compound	symmetry	method	volume [Å³/atom]	experimental value
trigonal Li<sub>2</sub>UN<sub>2</sub>	No. 164	SevenNet-l3i5 (machine-learned potential)	11.7	-
Ba4In4As3P	Pm	r²SCAN	31.8	-
hexagonal Mg<sub>3</sub>Sc<sub>3</sub>Pd<sub>2</sub>Au	No. 189	r²SCAN	19.5	-
rhombohedral BaMgAuZn	No. 160	GGA-PBEsol	26.4	-
orthorhombic BaSrSb<sub>2</sub>O<sub>7</sub>	No. 38	GGA-PBEsol	14.5	-
NdCoSi3	I4mm	MACE-MPA-0 (machine-learned potential)	16.6	-
tetragonal Ag<sub>2</sub>AuVTe<sub>4</sub>	No. 111	GGA-PBEsol	30.2	-
Tl2SeI4	I4/mmm	GGA-PBEsol	39.2	-
tetragonal HfPt<sub>5</sub>Pb<sub>2</sub>	No. 139	PET-OMat-S (machine-learned potential)	18.6	-
Ag2S3	Fdd2	PET-MAD-S 1.6 (machine-learned potential)	23.4	-
rock-salt uranium antimonide	-	MACE-MPA-0 (machine-learned potential)	29.9	volume = 29.66 Å³/atom (diffraction)
RbAuCdS2	Pcca	HSE	28.6	volume = 27.03 Å³/atom (diffraction)